[vdW-DF2] PbCl2 in P21/m, +1.5% biaxial strain in the (100) plane, other dimensions held (remark: without LO-TO splitting): top optical phonon = 179 cm-1
[PBEsol] Ta2O5 in Cmmm, No. 65, at 4.5 GPa (remark: without LO-TO splitting): top optical phonon = 887 cm-1
[PET-OMat-S (machine-learned potential)] Mg2Pd3Sn in P-3m1 (remark: without LO-TO splitting): top optical phonon = 250 cm-1
[PBEsol] Sn6SiO8 in F-43m, No. 216, at 5 GPa (remark: without LO-TO splitting): top optical phonon = 883 cm-1
[MACE-MPA-0 (machine-learned potential)] CdMnIn2F6 in Fm-3m, No. 225 (remark: not the ground state; without LO-TO splitting): top optical phonon = 436 cm-1
[r²SCAN] AgRh2Y3 in P4/mmm, No. 123 (remark: without LO-TO splitting): top optical phonon = 189 cm-1
[r²SCAN] BiIn2LaTe4 in P2/m, No. 10, +1.2% biaxial strain in the (001) plane (remark: without LO-TO splitting): top optical phonon = 130 cm-1
[PET-OMAD-S (machine-learned potential)] AuSr3N in Pm-3m, No. 221 (remark: without LO-TO splitting): top optical phonon = 225 cm-1
[PET-MAD-S 1.6 (machine-learned potential)] AlIn6As6Sb in R3m, No. 160, at 4 GPa (remark: without LO-TO splitting): top optical phonon = 387 cm-1
[PET-OMat-S (machine-learned potential)] V2Zr2CN3 in Cmmm, No. 65 (remark: without LO-TO splitting): top optical phonon = 709 cm-1
[r²SCAN] HfSr2Te4 in Pbam, No. 55 (remark: without LO-TO splitting): top optical phonon = 165 cm-1
[LDA] BiSeBr in P21/m, +1.12% shear strain between [010] and [100] (remark: without LO-TO splitting): top optical phonon = 186 cm-1; vs observed: BiSeBr (Pnma): highest zone-centre phonon = 180 cm⁻¹ (film, Raman)
[r²SCAN] Na2SiSeO6 in R3, No. 146, on the lattice of Na2SiTeO6 (remark: without LO-TO splitting): top optical phonon = 743 cm-1
[BEEF-vdW] InB3As4 in P-4m2, No. 115 (remark: without LO-TO splitting): top optical phonon = 641 cm-1
[PBEsol] TiMgSiO5 in Cc, No. 9 (remark: without LO-TO splitting): top optical phonon = 984 cm-1
[PBEsol] Cu3Ir4 in R3, No. 146 (remark: without LO-TO splitting): top optical phonon = 225 cm-1